Simulation summary

When Cu2MnSe4Si (I-42m) ((001) in-plane biaxial strain of +0.8%) is calculated with HSE06 hybrid DFT (remark: without LO-TO splitting), the highest optical phonon frequency at Γ is 414 cm^-1.
We ran r²SCAN+D3(BJ) on AsFTe (P3m1) (remark: without LO-TO splitting) and found that its highest optical phonon frequency at Γ is 261 cm^-1.
When Co3NbNiTa (R3m) is calculated with r2SCAN meta-GGA (remark: without LO-TO splitting), the highest optical phonon frequency at Γ is 381 cm^-1.
We ran HSE06 hybrid DFT on Cu2InO2ScTe2 (P4mm) (15 GPa) (remark: without LO-TO splitting) and found that its highest optical phonon frequency at Γ is 575 cm^-1.
When Cu5F8La (I-4m2) is calculated with DFT (PBEsol) (remark: without LO-TO splitting), the highest optical phonon frequency at Γ is 538 cm^-1.
We ran MACE-MPA-0 (machine-learned potential) on CGeSi (P3m1) (-3% uniaxial deformation along [0001]) (remark: without LO-TO splitting) and found that its highest optical phonon frequency at Γ is 673 cm^-1.
When MoO4Zn (C2/c) is calculated with HISS (remark: without LO-TO splitting), the highest optical phonon frequency at Γ is 974 cm^-1. Experimentally, MoO4Zn (P2/c) has a highest zone-centre phonon of 878 cm⁻¹ (powder, FT-Raman).
When Mg2Al2Se3Te2 (P-3m1) is calculated with rVV10 (remark: without LO-TO splitting), the highest optical phonon frequency at Γ is 436 cm^-1.